Calculated properties

We ran HSE06, with r²SCAN's spin-orbit correction on CdAg<sub>2</sub>GeTe<sub>4</sub> (#82) and found that its calculated energy gap of the cell's light-absorbing material is 0.60 eV.

We ran HSE06, with r²SCAN's spin-orbit correction on 2H-WTe2 (P63/mmc) and found that its calculated energy gap of the cell's light-absorbing material is 1.05 eV. Experimentally, WTe2 (1T' monolayer, Pmn21) has a band gap of 0.06 eV (monolayer, film, ARPES).

We ran HSE06, with r²SCAN's spin-orbit correction on TeSe (#1) and found that its calculated energy gap of the cell's light-absorbing material is 0.88 eV. Experiment gives Se0.5Te0.5 (alloy, P3121) an optical gap of 0.75 eV (approximate, nominal composition, optical absorption).

When HgCd3Te4 (I-42m) is calculated with HSE06, with r²SCAN's spin-orbit correction, the calculated energy gap of the cell's light-absorbing material is 0.89 eV. Experimentally, Cd0.75Hg0.25Te (alloy, F-43m) has an optical gap of 1.03 eV (film, electrodeposited, annealed at 300 C, optical absorption).

When PdP<sub>2</sub> (#15) is calculated with HSE06, with r²SCAN's spin-orbit correction, the calculated energy gap of the cell's light-absorbing material is 1.00 eV. Measurements on it find a band gap of 0.65 eV.

We ran HSE06, with r²SCAN's spin-orbit correction on Te2Se (P63mc) and found that its calculated energy gap of the cell's light-absorbing material is 0.49 eV.

We ran HSE06, with r²SCAN's spin-orbit correction on ZrMgN<sub>2</sub> (#141) (light: sun, lifetime: 1, gap: HSE06, bands: semilocal) and found that its calculated energy gap of the cell's light-absorbing material is 1.58 eV.

When AlInSeS<sub>2</sub> (#36) is calculated with HSE06, with r²SCAN's spin-orbit correction, the calculated energy gap of the cell's light-absorbing material is 2.65 eV.

We ran HSE06, with r²SCAN's spin-orbit correction on Hg<sub>2</sub>MgSe<sub>3</sub> (#36) (light: lamp, lifetime: 1, gap: HSE06, bands: semilocal) and found that its calculated energy gap of the cell's light-absorbing material is 1.00 eV.

When Sc<sub>2</sub>Se<sub>2</sub>S (#70) (light: lamp, lifetime: 1, gap: HSE06, bands: semilocal) is calculated with HSE06, with r²SCAN's spin-orbit correction, the calculated energy gap of the cell's light-absorbing material is 1.44 eV.

When ordered Ga<sub>0.5</sub>Al<sub>0.5</sub>Sb (#122) (light: sun, lifetime: 1, gap: HSE06, bands: semilocal) is calculated with HSE06, with r²SCAN's spin-orbit correction, the calculated energy gap of the cell's light-absorbing material is 1.21 eV.

We ran HSE06, with r²SCAN's spin-orbit correction on ordered CdTe<sub>0.5</sub>Se<sub>0.5</sub> (#115) and found that its calculated energy gap of the cell's light-absorbing material is 1.14 eV.

When YIn3Se6 (R3) is calculated with HSE06, with r²SCAN's spin-orbit correction, the calculated energy gap of the cell's light-absorbing material is 1.00 eV.

When Mo<sub>3</sub>MgS<sub>4</sub> (#2) is calculated with HSE06, with r²SCAN's spin-orbit correction, the calculated energy gap of the cell's light-absorbing material is 1.86 eV.

We ran HSE06, with r²SCAN's spin-orbit correction and a shift set by hand on SnCuLa<sub>3</sub>Se<sub>7</sub> (#173) (light: 520, lifetime: 1, gap: HSE06, bands: semilocal, shift: -0.53) (remark: with an input set by hand) and found that its calculated energy gap of the cell's light-absorbing material is 1.65 eV.

When SnZn<sub>2</sub>SiP<sub>4</sub> (#82) is calculated with HSE06, with r²SCAN's spin-orbit correction, the calculated energy gap of the cell's light-absorbing material is 2.01 eV.

When SnPdZr (#216) is calculated with HSE06, with r²SCAN's spin-orbit correction, the calculated energy gap of the cell's light-absorbing material is 0.64 eV.

When ordered Sb<sub>2</sub>Se<sub>1.5</sub>S<sub>1.5</sub> (#26) is calculated with HSE06, with r²SCAN's spin-orbit correction, the calculated energy gap of the cell's light-absorbing material is 1.42 eV. Experimentally, Sb2Se1.5S1.5 (alloy, Pnma) has a band gap of 1.33 eV (nanostructure, optical absorption).

We ran G₀W₀@r²SCAN, with r²SCAN's spin-orbit correction on ilmenite-type TiSnO3 (R-3) (light: lamp, lifetime: 1, gap: G0W0, bands: semilocal) and found that its calculated energy gap of the cell's light-absorbing material is 2.25 eV. Measurements on it find a band gap of 1.82 eV (powder, diffuse reflectance).

When SrNaAsS<sub>4</sub> (#40) is calculated with HSE06, with r²SCAN's spin-orbit correction, the calculated energy gap of the cell's light-absorbing material is 2.74 eV.

We ran HSE06, without spin-orbit coupling on rutile TiO2 (P42/mnm) (light: sun, lifetime: 1, gap: HSE06, bands: semilocal) and found that its calculated energy gap of the cell's light-absorbing material is 3.38 eV. Experimentally, TiO2 (P42/mnm) has a band gap of 3.0 eV (rutile, direct).

When YAs<sub>3</sub>Te<sub>6</sub> (#11) is calculated with HSE06, with r²SCAN's spin-orbit correction, the calculated energy gap of the cell's light-absorbing material is 0.42 eV.

We ran HSE06, with r²SCAN's spin-orbit correction and a shift set by hand on Mg2SnGeP4 (I-4) (light: 520, lifetime: 1, gap: HSE06, bands: semilocal, shift: -0.21) (remark: with an input set by hand) and found that its calculated energy gap of the cell's light-absorbing material is 2.05 eV.

When InZnAsSe (#160) is calculated with HSE06, with r²SCAN's spin-orbit correction, the calculated energy gap of the cell's light-absorbing material is 0.91 eV.

We ran HSE06, with r²SCAN's spin-orbit correction on LaGaTe2 (P21/m) and found that its calculated energy gap of the cell's light-absorbing material is 1.45 eV.

When chalcopyrite BeGeAs<sub>2</sub> is calculated with HSE06, with r²SCAN's spin-orbit correction, the calculated energy gap of the cell's light-absorbing material is 1.18 eV.

When LiSi<sub>3</sub>P<sub>3</sub> (#55) (light: 520, lifetime: 1, gap: HSE06, bands: semilocal) is calculated with HSE06, without spin-orbit coupling, the calculated energy gap of the cell's light-absorbing material is 1.89 eV.

When ZnMg<sub>2</sub>P<sub>2</sub> (#73) (light: 638, lifetime: 1, gap: HSE06, bands: semilocal) is calculated with HSE06, without spin-orbit coupling, the calculated energy gap of the cell's light-absorbing material is 1.91 eV.

When Bi<sub>2</sub>Ca<sub>5</sub>Se<sub>2</sub>S<sub>6</sub> (#164) is calculated with HSE06, with r²SCAN's spin-orbit correction, the calculated energy gap of the cell's light-absorbing material is 1.01 eV.

We ran HSE06, with r²SCAN's spin-orbit correction on IrAsTe (#198) and found that its calculated energy gap of the cell's light-absorbing material is 1.43 eV.

We ran HSE06, with r²SCAN's spin-orbit correction on Cd<sub>2</sub>OS (#122) and found that its calculated energy gap of the cell's light-absorbing material is 1.32 eV.

We ran HSE06, with r²SCAN's spin-orbit correction on ThSe2Br2 (P-1) and found that its calculated energy gap of the cell's light-absorbing material is 2.78 eV.